[DFT (r2SCAN)] CdSnSTe (I-4m2): atomic volume = 26.3 Å^3/atom
[DFT (PBEsol)] CuGaSiTe4 (I-4, tetragonal): atomic volume = 28.4 Å^3/atom
[MS0] MgHg3Se3Te (P3m1, trigonal): atomic volume = 29.8 Å^3/atom
[DFT (r2SCAN)] B8 AlAs, +1% biaxial strain in the (0001) plane: atomic volume = 18.3 Å^3/atom [observed: unstrained AlAs (F-43m): volume 22.67 Å³/atom (diffraction)]
[PET-OMAD-S (machine-learned potential)] CsIn3 (I-4m2, tetragonal), -1% uniaxial strain along [001]: atomic volume = 34.4 Å^3/atom [observed: unstrained CsIn3 (I-4m2): volume 34.77 Å³/atom (diffraction)]
[PET-OMat-S (machine-learned potential)] TiTaIrNi5 (Pmm2, orthorhombic), -1.5% biaxial strain in the (010) plane: atomic volume = 12.4 Å^3/atom
[DFT (r2SCAN)] Ag2Cu5 (I4/mmm, tetragonal), started as Immm: atomic volume = 13.1 Å^3/atom
[DFT (PBEsol)] TaCu3Al2 (P6_3/mmc, hexagonal): atomic volume = 13.5 Å^3/atom
[HSE06+D3] CBr3F3Ge (C2/m, monoclinic): atomic volume = 26.2 Å^3/atom
[DFT (PBEsol)] GaCoF6 (R-3, rhombohedral), at 10 GPa: atomic volume = 10.2 Å^3/atom
[HSE06+D3] C18H12Br4 (P-1, triclinic), -1.2% biaxial strain in the (001) plane: atomic volume = 12.9 Å^3/atom
[DFT (r2SCAN)] Fe13Ge3 (Pm-3m, cubic), -0.75% uniaxial strain along [110]: atomic volume = 12.0 Å^3/atom
[DFT (PBEsol)] InHgO (Cmme, orthorhombic): atomic volume = 19.8 Å^3/atom
[SCAN] ZrCoGe2 (P4/nmm, tetragonal): atomic volume = 15.8 Å^3/atom
[PET-OMat-S (machine-learned potential)] MnIn12 (Im-3, cubic), at 3 GPa: atomic volume = 24.1 Å^3/atom
[MACE-MPA-0 (machine-learned potential)] CrPt2In (P4/mmm, tetragonal), -1.2% biaxial strain in the (001) plane: atomic volume = 16.3 Å^3/atom
[DFT (r2SCAN)] RhNiAg2Al4 (Imm2, orthorhombic): atomic volume = 14.2 Å^3/atom
[DFT (PBEsol)] Ag5Cu3 (Amm2), +1.6% uniaxial strain along [010]: atomic volume = 14.8 Å^3/atom
[DFT-LDA] Y2BiO2 (I4/mmm), at 2.5 GPa: atomic volume = 18.6 Å^3/atom
[DFT (r2SCAN)] BiTe2 (C2/m): atomic volume = 36.7 Å^3/atom
[SevenNet-0 (machine-learned potential)] YMn3Zn9 (C2/m, monoclinic) (remark: not the ground state): atomic volume = 15.4 Å^3/atom
[HSEsol] MoCr3Al2C2 (P3m1, trigonal), +0.5% biaxial strain in the (10-10) plane: atomic volume = 11.2 Å^3/atom
[DFT (PBEsol)] Sc2CoSiGe (C2/m, monoclinic): atomic volume = 16.0 Å^3/atom
[N12] Bi3As5Te6 (Pm, monoclinic): atomic volume = 29.3 Å^3/atom
[PET-OMAD-S (machine-learned potential)] LuPdAl (Pnma), +1.5% uniaxial strain along [001]: atomic volume = 18.7 Å^3/atom
[rMS-RPBEl] Be3N2 (P63/mmc), +3% biaxial strain in the (0001) plane: atomic volume = 7.3 Å^3/atom [observed: unstrained Be3N2 (Ia-3): volume 6.75 Å³/atom (diffraction)]
[rev-vdW-DF2] PtSeS (Pm), Pm order with 46% unlike pairs: atomic volume = 20.4 Å^3/atom
[DFT (r2SCAN)] BeZrIrAl (F-43m): atomic volume = 14.9 Å^3/atom
[DFT (r2SCAN)] Ba2FeZnN (P4/mmm, tetragonal) (remark: not the ground state; doubtful): atomic volume = 23.7 Å^3/atom
[MS2] D019 Ti3In (P6_3/mmc, hexagonal): atomic volume = 17.7 Å^3/atom
[DFT (r2SCAN)] Zr2HgAl (Cmmm, orthorhombic): atomic volume = 20.2 Å^3/atom
[rev-vdW-DF2] Hf3TiS4Se4 (P-3m1, trigonal), +1% biaxial strain in the (0001) plane: atomic volume = 23.0 Å^3/atom